DFT results

RPBE run on barium strontium oxide (BaSr2O3) (P-3m1), uniaxial ε_[0001] = -3%, ε⊥ = 0 finished: elastic strain energy = 7.683 meV atom⁻¹, σ_uniaxial (tensile > 0) = -4.236 GPa
SevenNet-l3i5 (machine-learned potential) run on α-cristobalite O2Si finished: average volume per atom = 15 Å^3/atom; vs experimental value: volume 14.35 Å³/atom (diffraction)
DFT (PBE) run on tantalum phosphide (TaP) (P-6m2) (remark: without LO-TO splitting) finished: highest phonon wavenumber at q = 0 (without LO–TO splitting) = 358 cm^-1; vs experimental value: TaP (I41md): highest zone-centre phonon 411 cm⁻¹ (single crystal, Raman at room temperature)
DFT (PBE) run on N8Si3Ti3 (R-3m) finished: formation enthalpy = -1.0 eV/atom